Computed values

According to r2SCAN meta-GGA, rhombohedral BGa₄P₄Sb (space group #160) has a density of 4.425 g/cm³, a mean distance to the nearest neighbour of 2.324 Å, a lattice constant a of 3.832 Å, a lattice constant c of 47.40 Å and a mean distance from the B site to its 4 nearest neighbours of 2.281 Å.

At the HSE06 hybrid DFT level, rhombohedral ScIn₃GaN₅ (space group #160) shows a density of 6.084 g/cm³, a mean distance to the nearest neighbour of 2.079 Å, a lattice constant a of 3.444 Å, a lattice constant c of 42.19 Å and a mean distance from the Ga site to its 4 nearest neighbours of 2.041 Å.

According to r²SCAN+D3(BJ), orthorhombic InSBr (space group #31) has a density of 4.275 g/cm³, a mean distance to the nearest neighbour of 2.475 Å, a lattice constant a of 3.969 Å, a lattice constant b of 7.953 Å, a lattice constant c of 5.581 Å and a mean distance from the In site to its 4 nearest neighbours of 2.493 Å.

When BaMg2Au (Cmcm) is measured, a = 4.503, b = 11.839, c = 8.388 Å (single crystal, single-crystal X-ray diffraction, on the paper's own axes). According to DFT (PBEsol), BaMg2Au (space group Cmcm) has a density of 5.862 g/cm³, a mean distance to the nearest neighbour of 2.944 Å, a lattice constant a of 4.471 Å, a lattice constant b of 11.56 Å, a lattice constant c of 8.398 Å and a mean distance from the Ba site to its 13 nearest neighbours of 3.604 Å.

According to r2SCAN meta-GGA, SrPt3Cu2 (space group P6/mmm) has a density of 12.72 g/cm³, a mean distance to the nearest neighbour of 2.671 Å, a lattice constant a of 5.425 Å, a lattice constant c of 4.097 Å and a mean distance from the Sr site to its 18 nearest neighbours of 3.310 Å.

According to r2SCAN meta-GGA, hexagonal YLa (space group #187) has a density of 5.307 g/cm³, a mean distance to the nearest neighbour of 3.650 Å, a lattice constant a of 3.740 Å, a lattice constant c of 5.885 Å and a mean distance from the Y site to its 12 nearest neighbours of 3.695 Å.

At the r2SCAN meta-GGA level, orthorhombic ZrHf₂CN₂ (space group #44) shows a density of 11.19 g/cm³, a mean distance to the nearest neighbour of 2.268 Å, a lattice constant a of 3.243 Å, a lattice constant b of 4.581 Å, a lattice constant c of 9.751 Å and a mean distance from the Hf site to its 6 nearest neighbours of 2.285 Å.

Measurements on K3AuO (Pm-3m) find a = 5.24 Å (diffraction). According to r2SCAN meta-GGA, inverse perovskite K₃AuO has a density of 3.836 g/cm³, a mean distance to the nearest neighbour of 2.831 Å, a lattice constant a of 5.229 Å and a mean distance from the K site to its 2 nearest neighbours of 2.614 Å.